Relaxed structures from a DFT study of interstitial Fe in PbS (Fm-3m)

They can include metastable forms and reference structures, such as a clean host or a free molecule. Learned potentials proposed many of the starting structures, and made any amorphous part.

A periodic cell (FePb27S27, net moment 2 μB), relaxed in DD-RSH-CAM:
55
Lattice="8.9129 0 -8.9129 0 8.9129 -8.9129 8.9129 8.9129 0" pbc="T T T"
Pb 14.816 11.875 -14.882
S 8.966 8.866 -14.807
S 11.929 11.888 -14.828
S 14.925 14.878 -14.763
Pb 8.857 8.924 -11.891
S 11.913 8.885 -11.862
Pb 17.724 11.846 -11.918
Pb 11.822 11.92 -11.949
S 11.826 14.813 -11.94
Pb 14.77 14.877 -11.884
S 5.965 8.967 -11.836
S 8.945 11.892 -11.842
S 14.889 11.941 -11.815
S 8.681 5.989 -11.729
Fe 12.876 7.016 -10.888
Pb 8.888 11.877 -8.952
Pb 11.885 14.876 -8.996
Pb 8.887 0.031 -8.901
Pb 5.948 2.975 -8.909
S 8.974 2.981 -8.878
Pb 8.898 5.952 -8.904
S 12.009 5.99 -8.933
Pb 5.929 8.931 -8.928
S 8.955 8.943 -8.865
S 14.88 8.883 -8.891
S 3.021 8.964 -8.898
S 11.956 11.938 -8.884
S 6.033 5.951 -8.827
Pb 11.82 9.079 -8.775
S 6.017 11.87 -8.84
Pb 6.092 14.793 -8.766
S 9.011 14.879 -8.848
S 3.131 5.981 -6.168
Pb 5.954 0.03 -5.97
Pb 8.889 2.958 -5.968
Pb 11.841 5.925 -5.954
Pb 5.953 5.952 -5.955
Pb 2.965 8.924 -6
Pb 8.882 8.907 -5.974
Pb 11.852 11.843 -6.046
Pb 8.842 14.836 -6.013
S 5.982 2.981 -5.886
S 8.984 5.906 -5.875
S 5.995 8.942 -5.902
S 11.937 8.938 -5.903
S 8.94 11.825 -5.919
Pb 2.372 5.437 -3.565
Pb 5.894 2.995 -2.988
Pb 8.899 5.926 -3.014
Pb 11.861 8.887 -2.997
Pb 6.082 9.079 -3.037
S 3.025 2.812 -2.925
S 5.922 5.995 -2.852
S 8.96 8.943 -2.922
Pb 2.956 2.993 -0.051

A periodic cell (FePb27S27, net moment 4 μB), relaxed in DD-RSH-CAM:
55
Lattice="8.9129 0 -8.9129 0 8.9129 -8.9129 8.9129 8.9129 0" pbc="T T T"
Pb 11.888 14.851 -14.854
S 8.978 8.825 -14.795
S 11.906 11.869 -14.825
S 14.909 14.872 -14.744
S 11.812 14.815 -11.954
Pb 8.861 8.914 -11.887
S 11.905 8.895 -11.873
S 8.945 11.87 -11.866
Pb 11.835 11.927 -11.933
Pb 17.724 11.874 -11.933
Pb 14.766 14.908 -11.855
S 5.947 8.989 -11.831
S 14.878 11.932 -11.822
S 8.642 5.995 -11.693
Fe 12.797 6.925 -10.957
Pb 11.879 3.019 -8.964
Pb 8.879 11.88 -8.952
Pb 11.916 14.906 -9.001
Pb 8.909 0.022 -8.898
Pb 5.955 3.012 -8.902
S 8.972 2.975 -8.904
Pb 8.921 5.963 -8.879
S 12.007 5.992 -8.92
Pb 5.925 8.92 -8.933
S 14.903 8.906 -8.867
S 3.027 8.985 -8.915
S 8.966 8.957 -8.862
S 6.009 11.879 -8.85
S 11.951 11.929 -8.892
S 9.031 14.872 -8.866
S 6.046 5.953 -8.815
Pb 11.828 9.058 -8.783
Pb 6.124 14.842 -8.735
S 3.171 5.992 -6.208
Pb 8.895 2.967 -5.961
Pb 2.97 8.912 -5.995
Pb 8.883 8.886 -5.973
S 8.901 11.761 -5.957
Pb 5.904 11.881 -5.976
Pb 11.835 11.875 -6.045
Pb 8.874 14.769 -5.984
Pb 5.958 0.023 -5.946
S 5.955 2.976 -5.887
S 8.992 5.872 -5.871
Pb 5.981 5.963 -5.931
S 5.998 8.957 -5.893
S 11.937 8.959 -5.918
Pb 2.293 5.412 -3.647
Pb 5.895 3.027 -2.978
Pb 8.908 5.939 -2.969
Pb 11.859 8.891 -2.997
Pb 6.074 9.056 -3.03
S 3.027 2.813 -2.923
S 5.93 6.001 -2.856
S 8.943 8.959 -2.922

A periodic cell (FePb27S27, charge +4), relaxed in DD-RSH-CAM:
55
Lattice="8.9129 0 -8.9129 0 8.9129 -8.9129 8.9129 8.9129 0" pbc="T T T"
Pb 11.853 8.94 -14.887
Pb 8.897 11.844 -14.867
S 11.905 12.018 -14.86
S 8.908 8.875 -14.829
S 14.593 14.631 -14.6
Fe 13.228 13.16 -13.253
S 12.019 14.827 -11.992
S 8.988 5.94 -11.896
Pb 8.89 8.893 -11.878
S 11.881 8.854 -11.855
Pb 14.865 8.95 -11.856
S 5.952 8.962 -11.864
S 14.85 12.044 -11.906
Pb 8.928 14.862 -11.857
S 8.912 11.895 -11.842
Pb 6.131 6.126 -11.717
Pb 11.615 11.574 -11.629
S 11.924 5.947 -8.992
S 8.911 2.984 -8.892
Pb 8.895 5.925 -8.899
S 2.987 8.869 -8.901
Pb 5.928 8.922 -8.899
S 8.914 8.869 -8.891
Pb 11.869 8.898 -8.905
S 14.854 8.88 -8.892
Pb 17.813 8.911 -8.914
Pb 2.954 11.841 -8.922
Pb 14.852 11.836 -8.909
S 5.95 11.924 -8.933
Pb 8.886 11.865 -8.888
S 11.865 11.896 -8.924
S 8.933 14.832 -8.917
Pb 11.844 14.855 -8.944
S 5.937 5.943 -8.824
Pb 11.698 6.135 -6.154
Pb 6.141 11.66 -6.143
S 2.909 5.96 -5.962
Pb 8.92 14.854 -5.952
Pb 5.923 0.043 -5.94
S 5.922 2.934 -5.926
S 8.823 5.932 -5.915
Pb 5.937 5.95 -5.938
S 5.938 8.79 -5.914
Pb 8.888 8.908 -5.937
S 11.881 8.953 -5.927
Pb 11.878 11.848 -5.921
S 8.932 11.911 -5.928
Pb 5.904 2.933 -2.981
S 2.989 3.009 -2.997
Pb 2.962 5.917 -2.982
S 8.926 8.87 -2.963
Pb 11.876 8.919 -2.979
Pb 8.907 11.844 -2.965
S 5.963 5.98 -2.891
Pb 5.941 5.943 -0.01

A periodic cell (FePb27S27, charge +4, net moment 4 μB), relaxed in DD-RSH-CAM:
55
Lattice="8.9129 0 -8.9129 0 8.9129 -8.9129 8.9129 8.9129 0" pbc="T T T"
Pb 14.856 14.856 -17.82
Pb 11.86 8.919 -14.864
Pb 8.896 11.846 -14.857
Pb 17.807 14.853 -14.87
S 8.906 8.87 -14.838
S 11.903 11.995 -14.808
S 14.727 14.725 -14.723
Fe 13.304 13.243 -13.312
S 8.957 5.94 -11.885
S 5.95 8.943 -11.859
Pb 8.894 8.917 -11.872
Pb 14.852 8.927 -11.87
S 8.87 11.903 -11.858
S 14.809 12.001 -11.905
Pb 8.921 14.848 -11.861
S 11.952 14.798 -11.944
S 11.874 8.809 -11.849
Pb 6.154 6.164 -11.678
Pb 11.615 11.572 -11.627
S 11.902 5.943 -8.958
S 8.907 2.991 -8.894
S 5.944 5.944 -8.857
Pb 8.896 5.939 -8.9
S 2.972 8.868 -8.892
Pb 5.933 8.921 -8.905
S 8.912 8.866 -8.895
Pb 11.865 8.91 -8.9
S 14.855 8.88 -8.895
Pb 17.814 8.921 -8.912
Pb 2.95 11.844 -8.918
Pb 14.848 11.847 -8.903
S 5.944 11.917 -8.94
Pb 8.898 11.855 -8.906
S 11.872 11.902 -8.876
S 8.925 14.835 -8.911
Pb 11.854 14.843 -8.935
Pb 11.674 6.164 -6.167
Pb 6.165 11.641 -6.174
Pb 2.971 2.95 -5.919
S 5.926 2.965 -5.926
S 2.946 5.939 -5.923
Pb 5.919 5.939 -5.926
S 8.852 5.936 -5.924
S 5.945 8.805 -5.927
Pb 8.898 8.919 -5.941
S 11.872 8.943 -5.93
Pb 14.846 8.919 -5.947
S 8.934 11.909 -5.93
S 2.962 2.992 -2.961
Pb 5.907 2.955 -2.984
Pb 2.981 5.91 -2.992
S 8.911 8.864 -2.955
Pb 11.865 8.91 -2.969
Pb 8.908 11.839 -2.961
S 5.932 5.943 -2.946

A periodic cell (FePb27S27, charge +4, net moment 4 μB), relaxed in DD-RSH-CAM:
55
Lattice="8.9129 0 -8.9129 0 8.9129 -8.9129 8.9129 8.9129 0" pbc="T T T"
S 8.911 8.894 -14.848
S 12.016 12.084 -14.724
S 14.722 14.713 -14.727
Fe 13.37 13.39 -13.363
S 14.728 12.079 -12.006
S 12.009 14.715 -12.01
S 8.989 5.948 -11.887
S 11.895 8.786 -11.878
Pb 8.918 8.922 -11.883
S 5.96 8.995 -11.865
Pb 5.946 11.872 -11.881
S 8.851 11.913 -11.873
Pb 6.217 6.208 -11.613
Pb 11.629 11.588 -11.64
S 11.905 5.946 -8.993
S 5.955 11.912 -8.972
Pb 5.947 2.937 -8.883
S 8.919 2.988 -8.91
Pb 2.951 5.944 -8.897
Pb 8.912 5.94 -8.914
S 2.981 8.895 -8.915
Pb 5.943 8.924 -8.909
S 8.918 8.884 -8.909
Pb 11.88 8.918 -8.921
S 14.857 8.898 -8.901
Pb 8.909 11.868 -8.915
S 11.885 11.908 -8.856
S 8.921 14.84 -8.909
S 5.942 5.948 -8.839
Pb 11.61 6.203 -6.219
Pb 6.186 11.592 -6.195
S 5.982 2.923 -5.978
Pb 8.874 2.935 -5.957
Pb 0.017 5.945 -5.963
S 2.931 6.008 -5.978
Pb 2.956 8.895 -5.959
Pb 11.868 11.866 -5.958
Pb 5.942 0.02 -5.95
Pb 5.932 5.933 -5.939
S 8.832 5.946 -5.924
S 5.947 8.787 -5.933
Pb 8.905 8.919 -5.947
S 11.878 8.997 -5.948
S 8.971 11.907 -5.944
Pb 2.963 0.02 -2.973
Pb 2.977 5.932 -2.982
Pb 8.891 5.947 -2.962
Pb 5.95 8.904 -2.966
S 8.926 8.898 -2.971
Pb 8.944 11.848 -2.968
S 2.932 2.923 -2.932
S 5.979 6.007 -2.934
Pb 2.957 2.934 -0.042
Pb 5.951 5.946 -0.025
Pb 8.911 8.916 -0.005

A periodic cell (FePb27S27, charge +1, net moment 3 μB), relaxed in DD-RSH-CAM:
55
Lattice="8.9129 0 -8.9129 0 8.9129 -8.9129 8.9129 8.9129 0" pbc="T T T"
S 8.929 8.915 -14.813
S 14.866 14.725 -14.798
S 11.983 12.002 -14.732
Fe 13.385 13.55 -13.337
S 8.998 5.912 -11.864
Pb 8.878 8.902 -11.913
Pb 17.776 11.864 -11.901
S 14.804 12.034 -11.902
S 11.933 14.772 -11.867
S 11.898 8.827 -11.843
S 5.964 9.01 -11.826
S 8.878 11.837 -11.839
Pb 11.663 11.646 -11.721
Pb 6.22 6.167 -11.581
S 11.903 5.935 -8.952
Pb 11.83 2.945 -8.935
S 8.926 2.975 -8.878
Pb 8.884 5.934 -8.919
S 2.992 8.91 -8.878
Pb 5.888 8.903 -8.922
S 8.935 8.926 -8.867
Pb 11.834 8.893 -8.941
S 14.879 8.904 -8.87
S 5.965 11.851 -8.927
Pb 8.881 11.87 -8.938
S 11.896 11.857 -8.855
Pb 14.811 11.862 -8.941
Pb 11.84 14.825 -8.922
S 8.926 14.854 -8.884
S 5.942 5.927 -8.806
Pb 11.587 6.126 -6.212
Pb 6.087 11.647 -6.152
Pb 8.867 2.936 -5.968
Pb 2.92 8.889 -5.976
Pb 8.855 8.89 -5.967
Pb 14.804 8.861 -5.966
Pb 11.848 11.883 -5.952
Pb 8.897 14.821 -5.96
S 5.971 2.864 -5.922
Pb 5.879 5.89 -5.917
S 8.847 5.941 -5.905
S 2.968 5.983 -5.928
S 5.957 8.799 -5.902
S 11.881 8.974 -5.914
S 8.952 11.86 -5.907
Pb 5.879 2.98 -3.016
Pb 2.972 5.885 -3.01
Pb 8.883 5.925 -2.961
Pb 5.913 8.895 -2.985
Pb 11.841 8.864 -3.004
S 2.967 2.895 -2.924
S 5.979 6.012 -2.921
S 8.936 8.891 -2.928
Pb 5.926 5.928 -0.017
Pb 8.867 8.884 -0.021
